| Formula | Space group | Case | Theory | Bulk modulus B [GPa] | observed |
|---|---|---|---|---|---|
| CuAu-type InGaP2 | - | - | PBEsol | 75 | - |
| Ga3PSb2 | I-4m2, tetragonal | lattice parameters set to Ga3AsSb2 values | PBEsol | 49 | - |
| Au3Ag5Sn8 | Pm, monoclinic | - | MACE-MPA-0 (machine-learned potential) | 56 | - |
| cubic perovskite CaTiO3 | - | - | PBE | 175 | CaTiO3 (Pnma): bulk modulus = 171 GPa (high-pressure diffraction) |